formula, space group, system, theory, remark, result, observed
In2SbP, P-4m2, on the lattice of In2AsP, r²SCAN0+D4, -, computed band gap 1.45 eV, -
Hf3Zr3O2, C2, -, SevenNet-l3i5 (machine-learned potential), -, lowest optical phonon at the zone centre (negative if imaginary) 64.23 cm⁻¹, -
PdSeO4, "C2/c, no. 15", +2.4% [100]/[010] shear strain, PET-OMat-S (machine-learned potential), -, energy relative to the unstrained cell 0.670 meV/atom; shear stress 0.516 GPa, -
BiAlO3, "I4/mcm, no. 140", -, DFT (PBEsol), -, volume 10.7 Å³ per atom, -
Hg2AsBr, "R3m, no. 160", -, DFT-LDA, doubtful, mean Fermi velocity 3.425 10⁵ m/s, -
GeSi2O6, "C2/c, no. 15", in the SnSi2O6 lattice, B3LYP, -, computed smallest direct gap 5.084 eV, -
GaAl3O6, "R3, no. 146", +1.8% [11-20]/[0001] shear strain, DFT (PBEsol), -, mean distance to the nearest neighbour 1.870 Å; shortest distance from Ga to its first shell of neighbours 1.903 Å; longest distance from Ga to its first shell of neighbours 2.110 Å, -
TiSnS4, "P3m1, no. 156", -, PBE+D3(BJ), -, elastic constant C33 39.94 GPa; elastic constant C44 8.15 GPa; Poisson's ratio (Hill average) 0.257, -
MnPtP, "P-62m, no. 189", -, rev-vdW-DF2, -, density of states within about 0.2 eV of the Fermi level 0.692 states/eV per atom; spin polarisation near the Fermi level -10.20 %; largest spin moment on one atom 3.117 μB, -
CdSnAs2, P-4m2, -, DFT-LDA, -, energy relative to the I-42d structure 22.18 meV/atom; shear modulus (Hill average) 24.11 GPa; Young's modulus (Hill average) 63.58 GPa; Poisson's ratio (Hill average) 0.319; longitudinal speed of sound in a polycrystal 3.945 km/s; transverse speed of sound in a polycrystal 2.036 km/s, "CdSnAs2 (I-42d): Young's modulus = 75.3 GPa, transverse speed of sound = 2.06 km/s"
In3Au5O4, Cm, -, rev-vdW-DF2, -, mean distance from the Au site to its 2 nearest neighbours 2.057 Å, -
2H delafossite CuAlO2, -, -, DFT (PBE), -, density 4.957 g/cm³; mean distance to the nearest neighbour 1.895 Å; lattice constant a 2.882 Å; lattice constant c 11.41 Å; mean distance from the Al site to its 6 nearest neighbours 1.925 Å, "a = 2.863, c = 11.314 Å; CuAlO2 (rhombohedral, R-3m): density = 5.104 g/cm³ (X-ray)"